C2O6Ti (P21/c), substitutional B on the C site (B_C), 25% B doping / GW (G₀W₀@r2SCAN) / computed energy of the lowest unoccupied state relative to the highest occupied state: 2.644 eV
In5P3AsSb (Cm), neutral P vacancy (site 2 of 3), 30-atom cell / r²SCAN / average outward relaxation of the first-neighbor shell around the defect: -0.171 Å / maximum change in position of a host atom: 0.869 Å
cubic double perovskite AlNbO6Sr2, substitutional Se on the Al site (Se_Al), sublattice concentration 1/4 / PBEsol / substitution energy E_sub: 9.33 eV
IrNiSi4 (R-3m), (11-20) face, 7.8 Å slab / r²SCAN / work function Φ: 5.07 eV
Sn3Y5 (I4/mcm), (101) face, 10.8 Å slab / PBEsol / mean density of states in a window of roughly ±0.2 eV centred on EF: 1.117 states/eV per atom
SiTa2 (I4/mcm), substitutional Mn on the Si site (Mn_Si), sublattice concentration 1/8 / r²SCAN / lattice constant a: 6.179 Å / c: 5.032 Å / ⟨dNN⟩ (dopant site, 10-fold coordination): 2.568 Å / relative change in volume per atom: 0.015 %
Al2Ba3Sn6SrZn8 (Fmm2) / PBEsol / average volume per atom: 23.5 Å³/atom
CaAuIn2 (Cmcm), (010) surface, 10.8 Å film / PBEsol / computed bandgap: 0.00 eV [lab value: bulk CaAuIn2 (Cmcm): band gap 0 eV (metallic, no gap)]
In5ScZr4 (P4/mmm) / PET-OMat-S (machine-learned potential) / formation energy: -0.35 eV atom⁻¹
MnO4Ti (P2/c), (001) face, 4.9 Å slab / HSE06 (remark: not the ground state) / largest local spin magnetic moment μ_spin: 2.654 Bohr magnetons
Li2O (P42/mnm), N substituting for O, 1 in 8 / MACE-MPA-0 (machine-learned potential) / substitution energy E_sub: 5.37 eV
CTe2Y4 (C2/m), (110) face, 10.9 Å slab / r²SCAN / work function Φ: 2.46 eV